Q: What does r2SCAN with spin–orbit coupling give for magnesium nitrate (Pca2₁)?
A: The r2SCAN gap with the coupling is 4.21 eV.

Task: estimate the r2SCAN with spin–orbit coupling result for K₂O₇Te₂ (Imma).
Answer: r2SCAN gap with the coupling 1.22 eV

Task: estimate the r2SCAN with spin–orbit coupling result for La₃O₈PbV (Cmcm).
Answer: r2SCAN gap with the coupling 2.99 eV

Q: What does r2SCAN with spin–orbit coupling give for Ba4Te3S (Pmmm)?
A: The r2SCAN gap with the coupling is 1.69 eV.

Q: What does r2SCAN with spin–orbit coupling give for Ag(C₈H₆ON₄S)(PF₆) (Cm)?
A: The r2SCAN gap with the coupling is 1.49 eV.

Q: What does r2SCAN with spin–orbit coupling give for Ba₂Ga₂O₇Si (P2₁)?
A: The r2SCAN gap with the coupling is 3.98 eV.

Q: What does r2SCAN with spin–orbit coupling give for Cl₆Ga₂RbSc (R3)?
A: The r2SCAN gap with the coupling is 3.12 eV.

Task: estimate the r2SCAN with spin–orbit coupling result for C₁₄H₁₃BrN₂O₂S (P-1).
Answer: r2SCAN gap with the coupling 2.93 eV

Task: estimate the r2SCAN with spin–orbit coupling result for phosphorus sesquisulfide (Pnma).
Answer: r2SCAN gap with the coupling 2.57 eV

Q: What does r2SCAN with spin–orbit coupling give for C₁₃H₈Br₂INO (P-1)?
A: The r2SCAN gap with the coupling is 2.14 eV.

Q: What does r2SCAN with spin–orbit coupling give for C₂₀H₂₀I₂N₈ (P-1)?
A: The r2SCAN gap with the coupling is 2.70 eV.

Task: estimate the r2SCAN with spin–orbit coupling result for InO₅PaSr (C2/c).
Answer: r2SCAN gap with the coupling 3.10 eV

Task: estimate the r2SCAN with spin–orbit coupling result for Ge₂K₂O₆Th (C2/m).
Answer: r2SCAN gap with the coupling 4.46 eV

Q: What does r2SCAN with spin–orbit coupling give for Al₂Cu₂STe₃ (C2)?
A: The r2SCAN gap with the coupling is 1.39 eV.

Task: estimate the r2SCAN with spin–orbit coupling result for WSb2O6 (P-1).
Answer: r2SCAN gap with the coupling 1.80 eV
Experiment gives WSb2O6 (P-1) a band gap of 2.42 eV (nanostructure, UV-vis absorption edge of a suspension).

Q: What does r2SCAN with spin–orbit coupling give for Ce₂K₃NaO₆ (C2/m)?
A: The r2SCAN gap with the coupling is 2.60 eV.

Task: estimate the r2SCAN with spin–orbit coupling result for palladium phosphide sulfide (Pbcn).
Answer: r2SCAN gap with the coupling 1.03 eV
Experimentally, it has an optical gap of 1.38 eV (single crystal, 298 K, optical transmission).

Q: What does r2SCAN with spin–orbit coupling give for Cs₂I₆IrTl (Fm-3m)?
A: The r2SCAN gap with the coupling is 1.08 eV.

Task: estimate the r2SCAN with spin–orbit coupling result for AcNb₂O₇Tl (P4/mmm).
Answer: r2SCAN gap with the coupling 1.96 eV

Q: What does r2SCAN with spin–orbit coupling give for Li2BaP2O7 (C2/c)?
A: The r2SCAN gap with the coupling is 6.32 eV.

Task: estimate the r2SCAN with spin–orbit coupling result for aluminum nitride (P4₂/mnm).
Answer: r2SCAN gap with the coupling 4.48 eV
In experiments on AlN (2H, P63mc), the band gap is 6.2 eV (300 K).

Q: What does r2SCAN with spin–orbit coupling give for beryllium oxide (P6₃/m)?
A: The r2SCAN gap with the coupling is 7.09 eV.
In the lab, BeO (wurtzite, P63mc) shows a band gap of 10.6 eV.

Q: What does r2SCAN with spin–orbit coupling give for C₂₂H₂₀CdN₆O₁₀ (P-1)?
A: The r2SCAN gap with the coupling is 2.61 eV.

Q: What does r2SCAN with spin–orbit coupling give for BaO₃Zn₂ (Immm)?
A: The r2SCAN gap with the coupling is 2.11 eV.